Calculated properties

Compound, Space group, System, Theory, Remark, Result, experimental value
BaAuInAs2, "P3m1, #156", uniaxial strain ∥ [0001]: -3%, optB88-vdW, -, calculated VBM–CBM gap 0.00 eV, -
ordered Ta0.5Nb0.5C, "Ama2, #40", -, GGA-PBE, -, formation energy -0.23 eV atom⁻¹, -
MnZn, "Pm-3m, #221", -, GGA-PBEsol, -, density of states within about 0.2 eV of the Fermi energy 0.507 states/eV per atom; near-EF spin polarization -56.59 %; C12 135.2 GPa; C44 124.8 GPa; largest atomic spin magnetic moment 2.702 μB, "Mn0.50Zn0.50 (alloy, β1, CsCl type, Pm-3m): ordered moment 3.4 μB (for Mn, canted, total Mn moment, neutron diffraction)"
B11 TiAg, -, uniaxial strain ∥ [001]: +0.75%, GGA-PBEsol, -, volume per atom 16.7 Å^3/atom, unstrained TiAg (P4/mmm): volume 17.17 Å³/atom (diffraction)
ordered Sn2.5Ge0.5C2, "R3m, #160", -, r²SCAN, -, volume per atom 18.4 Å^3/atom, -
BiSbSe3, -, sheet, GGA-PBEsol, -, calculated minimum direct band gap 1.023 eV, -
Sb2AlP3, P3m1, -, GGA-PBEsol, -, density of states within about 0.2 eV of the Fermi energy 0.192 states/eV per atom, -
GeZr2SiO8, "Imm2, #44", -, LDA, doubtful: it includes the strain energy of another functional's geometry, total energy minus that of the Cmm2 configuration in which 60% of pairs are unlike 0.526 meV/atom, -
6H-silicon carbide, -, "initially P63mc, polymorph 2", WC, -, calculated minimum direct band gap 3.057 eV, "SiC (cubic, F-43m): smallest direct gap 6.0 eV (300 K)"
theta-alumina, -, "+2% equibiaxial strain in (001), other strain components zero", rigid-ion Morse (force field), -, strain energy Es 10.26 meV/atom; mean biaxial stress (tension positive) 8.925 GPa, -
TaTeSe, -, nanosheet, GGA-PBEsol, -, density of states within about 0.2 eV of the Fermi energy 0.903 states/eV per atom, -
Bi3Sb, "Pm, #6", -, GGA-PBEsol, -, volume per atom 33.5 Å^3/atom, -
Cu3Ag3Sn2, "P4mm, #99", -3% (001) biaxial strain, r2SCAN+D3(BJ)-ATM, -, calculated VBM–CBM gap 0.00 eV, -
MgCdCl2Br2, "Cm, #8", -, GLLB-SC, -, calculated VBM–CBM gap 5.46 eV, -
PtNiSi4, "R-3m, #166", -, PET-OMat-S (machine-learned potential), -, bulk elastic modulus 136 GPa, -
CdGeAs2, Fdd2, -, SevenNet-l3i5 (machine-learned potential), -, volume per atom 26.4 Å^3/atom, -
MnCoPdNi, "Pmm2, #25", +1.5% (100) biaxial strain, GGA-PBEsol, -, largest Ni–ligand distance in the first coordination shell 2.724 Å; (100) out-of-plane strain -0.879 %, -
Hf2Ti2VN5, "I4mm, #107", -, PET-OMat-S (machine-learned potential), -, volume per atom 10.5 Å^3/atom, -
Pt3TeSSe4, -, "nanosheet, uniaxial strain εxx = +1.6%, x ∥ shortest lattice vector", HSE06@PBE, -, calculated VBM–CBM gap 1.74 eV, -
Cd8S3Se3Te2, "P4mm, #99", -, LDA, doubtful: it includes the strain energy of another functional's geometry, formation energy -0.40 eV atom⁻¹, -
Ti8BiO7, "Cmmm, #65", -, GGA-PBE, -, density of states within about 0.4 eV of the Fermi energy 0.555 states/eV per atom; near-EF spin polarization 10.15 %; largest atomic spin magnetic moment 0.187 μB, -
Ca2Cd6SiGe, "P4mm, #99", -, GGA-PBE, doubtful, density of states within about 0.2 eV of the Fermi energy 0.354 states/eV per atom, -
PZT 50/50, "P4mm, #99", +1.2% (001) biaxial strain, r²SCAN, doubtful, conduction-band effective mass 0.93 mₑ, -
InScO3, "P63/mmc, #194", -, LDA, -, volume per atom 12.3 Å^3/atom, -
InGa3Al2N6, "Cm, #8", -1.5% (010) biaxial strain, PET-OMat-S (machine-learned potential), -, strain energy Es 5.936 meV/atom; mean biaxial stress (tension positive) -5.267 GPa, -
ordered Zr0.75Ti0.25N, "Pm-3m, #221", -, PET-OMat-S (machine-learned potential), -, volume per atom 11.6 Å^3/atom, -
Ru2FeSn, Fm-3m, -, PET-OMat-S (machine-learned potential), -, "speed of sound (longitudinal, polycrystalline) 5.479 km/s; transverse acoustic velocity vT in polycrystalline form 2.846 km/s; elastic-constant Debye temperature TD 383.6 K", -
B20 PtAl, "P213, #198", -, TPSS, -, volume per atom 14.7 Å^3/atom, -
PdIn3, "Pm-3m, #221", -, LAK, doubtful, density of states within about 0.2 eV of the Fermi energy 0.351 states/eV per atom; average Fermi velocity 11.05 10⁵ m/s, -
Co2Ni3Si10, I4/mmm, "-2.25% biaxial strain in the (001) plane, other dimensions held", GFN1-xTB (tight binding), -, strain energy Es 12.04 meV/atom; mean biaxial stress (tension positive) -6.515 GPa, -
InGa2P3, "Imm2, #44", "+2% equibiaxial strain in (001), other strain components zero", GGA-PBEsol, -, strain energy Es 8.698 meV/atom; mean biaxial stress (tension positive) 3.200 GPa, -
MgAg2, "Cmcm, #63", P = 4 GPa, GGA-PBEsol, -, unit-cell edge length a 8.678 Å; cell parameter along the b axis 4.862 Å; cell parameter along the c axis 4.700 Å; ρ 8.040 g cm⁻³; avg. NN distance rNN 2.781 Å; shortest center-to-vertex distance in the Mg coordination polyhedron 2.781 Å, -